Computed values

When Al3RhTi2 in Pmm2 is calculated with DFT-LDA, the computed Eg is 0.00 eV.

When Co4RuSi10 in C2/m (ε_[010] = +1.5%, uniaxial) is calculated with DFT (PBE), the DOS within ~0.4 eV of EF is 0.344 states/eV per atom, the elastic strain energy is 1.648 meV/atom and the uniaxial normal stress (compression negative) is 2.704 GPa.

In experiments on unstrained SnS2 (P-3m1), the static permittivity is 6.2 (along c, infrared reflectivity). When 2H-SnS2 in P-3m1 (ε_[1-100] = -3.6%, uniaxial) is calculated with PBE+D3(BJ), the εs is 15.0.

Experimentally, InMnNi2 (Fm-3m) has a formation enthalpy of -97.99 kJ/mol (298 K, direct reaction calorimetry). When InMnNi2 in P42/mmc is calculated with DFT (PBEsol) (remark: doubtful: it includes the strain energy of another functional's geometry), the E_form is 0.01 eV per atom.

When Co2VSi in Fm-3m is calculated with AM05, the DOS within ~0.2 eV of EF is 1.252 states/eV per atom, the avg. Fermi velocity vF is 1.810 10⁵ m/s, the near-EF spin polarization is -5.85 % and the maximum local spin moment is 0.873 Bohr magnetons.

When NbWSrKO6 in F-43m is calculated with DFT (r2SCAN), the E_form is -2.77 eV per atom.

We ran HSE06@PBE on Ga3PAs2 in P63mc (under biaxial strain of -0.8% in the (10-10) plane) and found that its computed Eg is 1.45 eV.

We ran SevenNet-l3i5 (machine-learned potential) on Sc2YN3 in P-3m1 and found that its polycrystalline shear modulus in the Voigt-Reuss-Hill approximation is 121.3 GPa, its VRH Young's modulus is 296.0 GPa, its C11 is 335.6 GPa, its C12 is 96.60 GPa, its C13 is 91.86 GPa and its C33 is 353.2 GPa.

When YSb3Te6 in R3m is calculated with r2SCAN+rVV10, the computed lowest direct bandgap is 0.360 eV.

We ran r2SCAN+D3(BJ) on ReSnS3Se in P3m1 and found that its V/N is 20.8 Å^3/atom.

We ran MACE-MPA-0 (machine-learned potential) on Ti2HfBa3O9 in Cm and found that its frequency of the lowest Γ-point optical mode (negative values denote imaginary frequencies) is 94.90 cm-1.

We ran DFT-LDA on GaCaGeH in P3m1 ((0001) biaxial strain, ε∥ = +2%, ε⊥ = 0) (remark: without LO-TO splitting) and found that its highest-frequency Γ mode without LO–TO splitting is 1223 cm-1.

When InGa3AlSb5 in R3m (-1% biaxial strain in the (0001) plane) is calculated with DFT (PBE), the lattice parameter a is 4.415 angstrom, the c is 54.87 angstrom, the mass density is 5.162 g/cm3, the mean distance to the closest neighbouring atom is 2.702 angstrom, the minimum distance from Ga to its nearest neighbors is 2.683 angstrom and the longest Ga bond length in the first coordination shell is 2.700 angstrom.

When a sheet of GaSe is calculated with DFT (r2SCAN), the frequency of the lowest Γ-point optical mode (negative values denote imaginary frequencies) is 58.49 cm-1.

We ran DFT-LDA on NiPd2PtSi4 in Pm and found that its E_form is -0.64 eV per atom.

When PdNi3GeSi3 in Pm is calculated with DFT-LDA, the V/N is 12.6 Å^3/atom.

We ran DFT (PBE) on Y2Sc3In2N7 in Imm2 and found that its directional harmonic mean hole mass ⟨1/mh*⟩⁻¹ is 0.462 m_0.

When Zr5Hf2N7 in C2/m (C2/m ordered phase, 33% dissimilar pairs) is calculated with DFT (PBEsol), the V/N is 11.7 Å^3/atom.

Experimentally, unstrained Lu2CdSe4 (spinel, Fd-3m) has a density of 6.76 g/cm³ (X-ray density). When Lu2CdSe4 in Fd-3m (+1% biaxial strain in the (110) plane) is calculated with DFT (PBEsol), the mass density is 6.820 g/cm3, the mean distance to the closest neighbouring atom is 2.684 angstrom, the minimum distance from Lu to its nearest neighbors is 2.781 angstrom, the longest Lu bond length in the first coordination shell is 2.788 angstrom and the out-of-plane strain ε⊥ for the (110) orientation is -0.978 %.

We ran LAK on FeZrSr2O6 in Fm-3m and found that its E_form is -2.90 eV per atom.

When half-Heusler CoTiAs is calculated with DFT (PBEsol), the E_form is -0.91 eV per atom.

When Ni3Mn3AsP2 in P-6 is calculated with SevenNet-l3i5 (machine-learned potential) (remark: not the ground state), the bulk modulus is 163 GPa.

When Ti2CSn MAX phase in P63/mmc (+6.75% shear strain between [0001] and [1-100]) is calculated with PW91, the DOS within ~0.2 eV of EF is 0.488 states/eV per atom.

When an isolated sheet of CoPS4 is calculated with hybrid DFT (HSE06), the valence band maximum below the vacuum level is 6.53 eV.